crystal & symmetry & functional & remark & result & measured \\
\hline
CrRe$_{3}$B$_{2}$ & Cmcm & r²SCAN & - & highest magnetic moment on any atom 1.08 Bohr magnetons; volume magnetization μ$_{0M}$ 0.00 T; magnitude of the spin polarisation of the Fermi-level density of states 0.0 %; lowest energy among non-FM spin configurations, referenced to FM -7 meV per magnetic atom & - \\
BiCrCl$_{6}$ & R3 & r2SCAN+rVV10 & - & highest magnetic moment on any atom 2.68 Bohr magnetons; volume magnetization μ$_{0M}$ 0.00 T; lowest energy among non-FM spin configurations, referenced to FM -1 meV per magnetic atom & - \\
EuBeF4 & I41/amd & r²SCAN & the magnetic order is undecided & highest magnetic moment on any atom 6.78 Bohr magnetons; volume magnetization μ$_{0M}$ 0.98 T; lowest energy among non-FM spin configurations, referenced to FM 0.0 meV per magnetic atom & - \\
CaTi2O4-type MgCr$_{2}$O$_{4}$ & - & r2SCAN+U & - & highest magnetic moment on any atom 2.38 Bohr magnetons; volume magnetization μ$_{0M}$ 0.00 T; lowest energy among non-FM spin configurations, referenced to FM -61 meV per magnetic atom & MgCr2O4 (I41/amd): ordered moment 1.94 μB (for Cr, neutron diffraction) \\